{"formula": "Ba6Sb3O", "sg": "Cmc21, No. 36", "case": "(131) facet", "xc": "r²SCAN+rVV10", "surface formation energy [J m⁻²]": 0.46}
{"formula": "MgHgZn2S4", "sg": "I-4, No. 82", "xc": "DD-r²SCANH with spin-orbit coupling", "calculated band gap E_g [eV]": 3.06}
{"formula": "V2Si2O7", "sg": "Fd-3m, No. 227", "xc": "DFT-r2SCAN", "remark": "the magnetic order is undecided", "net spin moment [μB/atom]": 0.36}
{"formula": "MgHf3N4", "sg": "Pm-3m, No. 221", "xc": "r²SCAN, Reuss's bound at 300 K", "r2SCAN Reuss-averaged bulk modulus at 300 K [GPa]": 250.0}
{"formula": "CsCuO2", "sg": "Cmcm", "case": "temperature: 300", "xc": "DFT-PBEsol", "phonon thermal conductivity κ_ph in the best heat-conducting direction at 300 K (Boltzmann transport, PBEsol functional) [W/(m K)]": 9.08, "average κ_L at 300 K without isotope scattering (PBEsol, phonon BTE) [W/(m K)]": 3.76, "τ_4ph⁻¹/τ_tot⁻¹ of heat-carrying modes (300 K, BTE, PBEsol) [%]": 21.5, "Λ_50 (PBEsol phonon BTE, 300 K) [nm]": 6.3, "a-axis lattice thermal conductivity at 300 K (BTE, PBEsol) [W/(m K)]": 0.95, "PBEsol phonon thermal conductivity in the b direction at 300 K from Boltzmann transport theory [W/(m K)]": 1.07}
{"formula": "Cu2ZnSiTe4", "sg": "I-4", "case": "temperature: 300", "xc": "DFT-r2SCAN", "r2SCAN-BTE phonon thermal conductivity at 300 K, maximised over all directions [W/(m K)]": 7.78, "average LTC at 300 K excluding isotope scattering, from r2SCAN Boltzmann transport calculations [W/(m K)]": 7.94, "relative weight of four-phonon processes in the scattering of heat-conducting phonons at 300 K (r2SCAN Boltzmann transport) [%]": 14.0, "Λ at κ_cum/κ_L = 0.5 (r2SCAN phonon BTE, 300 K) [nm]": 127.9, "aa component of the lattice thermal conductivity tensor at 300 K (BTE with r2SCAN force constants) [W/(m K)]": 7.78, "r2SCAN lattice thermal conductivity κ_L in the b direction at 300 K from the phonon Boltzmann equation [W/(m K)]": 7.78}
{"formula": "MgAl2S4", "sg": "R-3m, No. 166", "xc": "HSE06+D3", "enthalpy of formation [eV per atom]": -1.34}
{"formula": "KNb4O6", "sg": "P4/mmm, No. 123", "xc": "DFT-r2SCAN", "incompressibility [GPa]": 197}
{"formula": "Hf3Mn2Ga6", "sg": "Pmmn, No. 59", "case": "(102) facet", "xc": "DFT-r2SCAN", "surface formation energy [J m⁻²]": 1.60}
{"formula": "BaSn2Bi", "sg": "Cm", "xc": "r²SCAN+rVV10", "second-largest principal plasma energy ħω_p as a fraction of the largest": 0.71, "solar absorption efficiency of a flat surface [%]": 34, "daylight transmittance at a film thickness of 200 nm [%]": 0.00, "Q_LSP (−ε′/ε″) at 555 nm": 0.36, "power reflection coefficient at 555 nm [%]": 61, "difference in %R between polarizations (λ = 555 nm) [points]": 19}
{"formula": "LaMnInO5", "sg": "Pbam, No. 55", "xc": "Boltzmann equation in r²SCAN+U", "remark": "without scattering by spins", "κ_L,max/κ_L,min at 300 K from the r²SCAN+U phonon BTE": 1.52, "lowest directional κ_L at 300 K (r2SCAN+U, phonon BTE) [W/(m K)]": 6.87, "κ_l,avg at T = 300 K from r²SCAN+U [W/(m K)]": 8.36}
{"formula": "Sr4Pt", "sg": "Cmce, No. 64", "xc": "r²SCAN+rVV10", "incompressibility [GPa]": 17}
{"formula": "TiMoTc2", "sg": "Fm-3m", "case": "(210) surface", "xc": "DFT-r2SCAN", "workfunction [eV]": 4.06}
{"formula": "Ba6Ti7Ta9O42", "sg": "P3, No. 143", "case": "wavelength: 633, thickness: 10", "xc": "DFT-r2SCAN", "difference in %R between polarizations (λ = 633 nm) [points]": 1, "mean absorption cross section per unit volume of a small sphere in water at wavelengths from 400 to 700 nm [μm² per μm³]": 0.3, "mean absorption cross section per unit volume of a small sphere in water at wavelengths from 700 to 1350 nm [μm² per μm³]": 0.44, "mean imaginary relative permittivity ε″ due to interband transitions in the 800–2500 nm range": 0.3}
{"formula": "ThNCl", "sg": "P4/nmm, No. 129", "xc": "r²SCAN+rVV10", "incompressibility [GPa]": 96}
{"formula": "Cu2ZnSiSeS3", "sg": "P1", "xc": "r²SCAN+rVV10", "enthalpy of formation [eV per atom]": -0.63}
{"formula": "SrMgSn", "sg": "Pnma", "experimental value": "volume 29.35 Å³/atom (diffraction)", "xc": "DFT-r2SCAN", "volume [Å³ per atom]": 29.6}
{"formula": "Cu2ZnGeTeS3", "sg": "P1", "case": "temperature: 900, bands: hse06, carriers: electrons, doping: 19", "xc": "r²SCAN's bands fitted to HSE06's (with spin-orbit coupling)", "E_CBM − E_VBM of the bands used (HSE06+SOC) [eV]": 1.47}
{"formula": "Cs2CeO3", "sg": "Cmc21, No. 36", "xc": "DFT-r2SCAN", "net spin moment [μB/atom]": 0.00}
{"formula": "Ca3Lu4O9", "sg": "R3, No. 146", "xc": "DFT-HSE06", "calculated band gap E_g [eV]": 5.38}
{"formula": "MgHgSn2P4", "sg": "I-4, No. 82", "xc": "HSEsol", "enthalpy of formation [eV per atom]": -0.20}
{"formula": "GdRu3B2", "sg": "P6/mmm", "case": "(11-20) surface", "xc": "DFT-r2SCAN", "workfunction [eV]": 3.91}
{"formula": "MnSe", "sg": "P63mc, No. 186", "xc": "DFT-r2SCAN", "Λ at κ_cum/κ_L = 0.5 (r2SCAN phonon BTE, 300 K) [nm]": 94.2, "relative weight of four-phonon processes in the scattering of heat-conducting phonons at 300 K (r2SCAN Boltzmann transport) [%]": 28.9}
{"formula": "Tl2GeO3", "sg": "Cmc21", "case": "(100) surface", "xc": "DFT-r2SCAN", "surface formation energy [J m⁻²]": 0.07}